compound & space group & measured & theory & cell volume per atom [Å³ per atom] \\
\hline
monoclinic lithium hexatitanate (Li2Ti6O13) & C2/m, monoclinic & volume = 12.32 Å³/atom (diffraction) & DFT (r2SCAN) & 12.4 \\